Simulation summary

OFR2 predicts that Sr (strontium) (space group Fm-3m) has a compression modulus of 13 GPa. When it is measured, the bulk modulus is 12 GPa.

B3LYP predicts that CrF2 (chromium(II) fluoride) (space group P21/c) has a spin contribution to the Cr magnetic moment of 3.13 Bohr magnetons. In experiments on it, the ordered moment is 3.6 μB (for Cr, give or take 0.2, at 1.9 K, by neutron diffraction, on a powder).

HSE06+D3 gives fcc calcium (space group Fm-3m) a volume of 40.9 Å³ per atom. Experiment gives it a volume of 43.93 Å³/atom (298 K, diffraction).

AM05 gives L12 uranium trialuminide a volume of 18.6 Å³ per atom. Experiment gives it a volume of 19.23 Å³/atom (diffraction).

HSE06+D3 predicts that chalcopyrite copper gallium sulfide (remark: of the electrons alone, at long wavelengths) has a refractive index of 2.52 and a birefringence of 0.00451. Experimentally, it has a refractive index of 2.67 (chalcopyrite) and a size of the birefringence of 0.0057 (ne < no).

HSE06 gives antifluorite potassium oxide a volume of 21.7 Å³ per atom. Experiment gives it a volume of 22.22 Å³/atom (diffraction).

BEEF-vdW, with its ensemble's spread predicts that In3Ce (space group Pm-3m) has an E_form of -0.42 eV/atom. Experimentally, it has a formation enthalpy of -47.88 kcal/mol (AuCu3 type, 298 K, DTA).

r2SCAN+rVV10 gives ZnCa2Si2O7 (space group P-421m) a volume of 12.5 Å³ per atom. Measurements on it find a volume of 12.80 Å³/atom (diffraction).